Q: What does DFT (LDA) give for lead on the silver site (PbAg) in Ca2IrAgC (space group P4/mmm, tetragonal) (sublattice concentration 1/6) (remark: doubtful: it includes the strain energy of another functional's geometry)?
A: The substitution energy is -0.75 eV.

Task: estimate the r2SCAN+D4 result for the (100) facet of Rb2HOBr (space group P2_1/m, monoclinic) (thickness t = 13.1 Å).
Answer: ionization potential 4.42 eV

Q: What does MS-B86bl give for a neutral Kr interstitial in Hf4AuC2S (space group P-6m2) (32-atom cell, from the pure elements) (remark: doubtful: it includes the strain energy of another functional's geometry)?
A: The defect formation energy is 7.51 eV.

Task: estimate the DFT-HSE06 result for the (110) surface of AgIn4 (space group I4/mmm) (9.3 Å film) (remark: doubtful: it includes the strain energy of another functional's geometry).
Answer: surface energy 0.42 J/m²

Task: estimate the DFT-PBEsol result for K4LiCuAsSb (space group Cm, monoclinic).
Answer: bulk modulus 19 GPa

Task: estimate the HISS result for the (11-20) facet of C40 VSi2 (space group P6_222, hexagonal) (thickness t = 9.8 Å).
Answer: density of states within about 0.2 eV of the Fermi level 0.312 states/eV per atom

Task: estimate the N12 result for PtAl4Si (space group R-3m, rhombohedral).
Answer: density of states within about 0.2 eV of the Fermi level 0.304 states/eV per atom

Task: estimate the DFT-r2SCAN result for chlorine on the fluorine site (ClF) in SrCuF4 (space group I4/mcm, tetragonal) (sublattice concentration 1/16).
Answer: lattice constant a 5.741 Å, lattice constant c 10.68 Å, mean distance from the doped site to its nearest neighbour 2.191 Å and change in volume per atom 3.582 %

Task: estimate the DFT-HSE06 result for a thin (10-10)-oriented layer of Na3Sr3Sb2Bi (about 14 Å thick, orientation given in the ordered crystal's axes, with calcium in place of the outermost strontium).
Answer: calculated band gap 1.02 eV

Task: estimate the r2SCAN+SOC result for sodium on the calcium site (NaCa) in Ca2PdZn4Si3 (space group P-4m2, tetragonal) (sublattice concentration 1/8).
Answer: density of states within about 0.4 eV of the Fermi level 0.307 states/eV per atom

Q: What does MACE-MPA-0 (machine-learned potential) give for TiTa5W6 (space group Immm)?
A: The volume is 17.0 Å³ per atom.

Q: What does DFT (LDA) give for the (110) facet of Au4Ag3Sn2 (space group C2/m, monoclinic) (thickness t = 7.7 Å) (remark: doubtful: it includes the strain energy of another functional's geometry)?
A: The surface energy is 1.00 J/m².

Task: estimate the DFT-r2SCAN result for a two-dimensional (2D) nanosheet of PtSe2 (space group R-3m, rhombohedral) (layer number N = 1).
Answer: electron affinity 4.34 eV

Q: What does DFT-HSE06 give for the (010) surface of Hf3Se4 (space group C2/m) (8.9 Å film) (remark: doubtful: it includes the strain energy of another functional's geometry)?
A: The surface energy is 0.80 J/m².

Q: What does DFT-PBEsol give for the (100) surface of TiAl6 (space group C2/m) (9.5 Å film)?
A: The surface energy is 1.08 J/m².

Task: estimate the DFT-r2SCAN result for Sr2Au6Zn3 (space group R-3c, rhombohedral).
Answer: lattice constant a 8.461 Å and lattice constant c 21.78 Å

Q: What does HISS give for a two-dimensional (2D) nanosheet of VNICl3?
A: The calculated widest gap near the Fermi level is 3.141 eV and the calculated gap between filled and empty levels is 3.141 eV.

Experiment gives undoped Cu3V2O8 (P-1) a band gap of 2.18 eV (powder, diffuse reflectance).
Q: What does M06-SX give for ruthenium on the vanadium site (Ru_{V}) in alpha-Cu3V2O8 (space group P-1, triclinic) (sublattice concentration 1/4) (remark: doubtful)?
A: The calculated widest gap near the Fermi level is 2.006 eV, the calculated gap between filled and empty levels is 2.006 eV, the net spin moment of the cell is 1 μB and the largest spin moment on one atom is 0.788 μB.

Task: estimate the PET-OMAD-S (machine-learned potential) result for tantalum on the platinum site (TaPt) (site 1 of 2) in Pt3Al (space group I4/mcm, tetragonal) (sublattice concentration 1/24).
Answer: substitution energy -0.48 eV

Q: What does vdW-DF give for neutral interstitial tellurium (Te_{i}) in HfZrTa2Te8 (space group P-3m1, trigonal) (36-atom simulation cell, with respect to the elemental phases) (remark: doubtful: it includes the strain energy of another functional's geometry)?
A: The defect formation energy is 3.05 eV.

Task: estimate the MACE-MPA-0 (machine-learned potential) result for AgInSn (space group P2/m, monoclinic).
Answer: energy of formation 0.00 eV per atom

Task: estimate the DFT-r2SCAN result for MgZnSn2P4O16 (space group C2/m, monoclinic).
Answer: energy of formation -2.34 eV per atom

Q: What does BLYP give for Ir substituting for Pt (next to 8 Cu and 4 Mo) in Mo3Pt2Cu3 (space group P-4m2) (1 in 8) (remark: doubtful: it includes the strain energy of another functional's geometry)?
A: The substitution energy is 0.33 eV.

Q: What does DFT-HSE06 give for chlorine on the carbon site (ClC) in Zr4SiC2 (space group Cmcm, orthorhombic) (sublattice concentration 1/8) (remark: doubtful: it includes the strain energy of another functional's geometry)?
A: The substitution energy is 0.32 eV.